Computed values

- CuAs (P6₃/mmc, #194): a learned potential, on a structure that the potential relaxed and DFT didn't volume of the MLFF-optimized structure without DFT optimization 15.75 Å3/atom, ΔEf with both energy and relaxation from an ML potential instead of DFT 0.068 eV per atom, MLIP energy above competing phases (MLIP-relaxed structure, no DFT relaxation) 84 meV atom⁻¹
- YAu₂Al₂ (I4/mmm, #139): r2SCAN meta-GGA net magnetic moment μ 0.0 μB/atom
- CaNi₂P₂ (I4/mmm, #139): DFT (PBEsol) net magnetic moment μ 0.0 μB/atom
- Ca3PbN (Pnma): r2SCAN meta-GGA density 4.60 g/cc, ΔE vs. competing phases 17 meV atom⁻¹, E_coh 3.68 eV per atom, Fermi-level density of states 0.11 per eV per atom
- NbN (Fm-3m): r2SCAN meta-GGA average volume per atom 11 Å3/atom; vs experiment: volume = 10.50 Å³/atom (diffraction)
- Pb3As2 (R-3m): r2SCAN meta-GGA formation enthalpy -0.1 eV per atom
- K₂TaSbO₆ (Fm3̄m, #225), temperature: 300, grain: 20: Boltzmann equation in PBEsol average phonon thermal conductivity at 300 K from Boltzmann transport with the PBEsol functional 15.97 W/m·K, lowest directional κL at 300 K from the PBEsol phonon Boltzmann transport equation 15.97 W/m·K, lattice thermal conductivity anisotropy κ_max/κ_min at 300 K (PBEsol, BTE) 1.00, mean frequency-normalised phonon broadening at 300 K from Boltzmann transport with the PBEsol functional 1.1 %, κC/(κP + κC) at T = 300 K (PBEsol phonon BTE) 3 %, κl,avg (300 K, grain size 20 nm, BTE/PBEsol) 6.84 W/m·K
- Mg₆V₄As₂O₂₁ (C2, #5): r2SCAN meta-GGA clamped-ion dielectric permittivity ε(∞) 3.65, frequency of the lowest-lying optical mode 48 cm-1, ω_max(Γ) with LO–TO splitting 1038 cm-1, polar coupling factor 1/ε(∞) − 1/ε(0) 0.239
- CrBr₂ (P4₂/mnm, #136): r²SCAN+rVV10 density 4.34 g/cc, ΔE vs. competing phases 20 meV atom⁻¹, E_coh 3.20 eV per atom; vs experiment: CrBr2 (C2/m): cohesive energy = 3.18 eV per atom (heats of formation); CrBr2 (monoclinic, C2/m): density = 4.236 g/cm³ (298 K)
- Ta2WOs (Fm-3m): DFT (PBEsol) resistivity of a square wire of width 8 nm at 300 K, including spin-orbit coupling 39.1 μΩ-cm
- PbCeV₂O₈ (I4̄m2, #119): r2SCAN meta-GGA formation enthalpy -2.7 eV per atom
- LaB₂C₂ (I4/mcm, #140): r2SCAN meta-GGA r2SCAN (∂p/∂T)_V at 300 K 2.24 MPa/K
- AuGa₄ (Ccce, #68): r2SCAN meta-GGA mean absorption cross section per unit volume of a small sphere in water at wavelengths from 700 to 1350 nm 2.0 μm² per μm³, mean absorption cross section per unit volume of a small sphere in water at wavelengths from 400 to 700 nm 6.4 μm² per μm³
- AcHO (P42/mmc): r²SCAN+D4 net magnetic moment μ 0.0 μB/atom
- Ca₂HgAs₂ (Cmc2₁, #36): the Wannier-Mott model (on r²SCAN's masses and permittivity) effective Bohr radius of the Mott-Wannier exciton 75.8 Å, Eb (Wannier-Mott) 0.009 eV
- K₂NbO₃(OH) (Cm, #8): r2SCAN meta-GGA ε(0) 42